First-principles data

| crystal | space group | case | theory | remark | result | experiment |
|---|---|---|---|---|---|---|
| SnBr$_2$ | P$\bar{3}$m1 | - | r²SCAN+rVV10 | - | calculated smallest direct gap 2.239 eV | SnBr2 (Pnma): band gap 3.4 eV (powder, 300 K, diffuse reflectance) |
| wurtzite-derived CdGeN$_2$ | - | (010) surface plane, d$_{slab}$ = 6.9 Å | HSE06 | - | calculated smallest direct gap 2.411 eV | - |
| Rb$_2$PdH$_2$ | I4/mmm | (001) surface plane, d$_{slab}$ = 12.7 Å | GW (G0W0@r²SCAN) | doubtful | calculated smallest direct gap 2.594 eV | - |
| InAlSe$_2$ | C2/c | (001) surface plane, d$_{slab}$ = 17.2 Å | HSEsol | - | calculated smallest direct gap 1.540 eV | - |
| CaAl$_2$Se$_4$ | I422 | (100) surface plane, d$_{slab}$ = 14.9 Å | HSE06 | - | calculated smallest direct gap 3.693 eV | - |
| CsNaPo | P4/nmm | - | HSEsol | - | calculated smallest direct gap 2.029 eV; hole effective mass (harmonic mean over directions) 0.789 m_0 | - |
| rock-salt SrPo | - | - | HSEsol | - | calculated smallest direct gap 2.247 eV | - |
| Ga$_4$AlAs$_4$Sb | R3m | (11$\bar{2}$0) surface plane, d$_{slab}$ = 4.1 Å | HSE06 | - | calculated smallest direct gap 2.341 eV | - |
| GeSi$_5$ | P2$_1$/m | - | r2SCAN | - | calculated smallest direct gap 0.886 eV | - |
| Zn$_2$OSe | I$\bar{4}$2d | (110) surface plane, d$_{slab}$ = 7.2 Å | HSE12 | - | calculated smallest direct gap 2.784 eV | - |
| AcAt3 | P63/m | (0001) surface, 9.8 Å film | HSE06 | - | calculated smallest direct gap 3.462 eV | - |
| InSbTe2 | R3m | (11-20) surface, 6.4 Å film | HSE06 | - | calculated smallest direct gap 0.239 eV | - |
| PbCdOCl2 | P21/c | - | TASK | - | calculated smallest direct gap 4.862 eV | - |
| Ga$_3$Al$_2$P$_2$Sb$_3$ | R3m | - | HSE06 | doubtful | calculated smallest direct gap 0.247 eV | - |
| Pb$_3$TeO$_4$I$_2$ | Amm2 | (010) surface plane, d$_{slab}$ = 8.6 Å | HISS+SOC | - | calculated smallest direct gap 2.119 eV | - |
| YS$_2$ | P2$_1$/c | (001) surface plane, d$_{slab}$ = 15.4 Å | TM | - | calculated smallest direct gap 1.357 eV | - |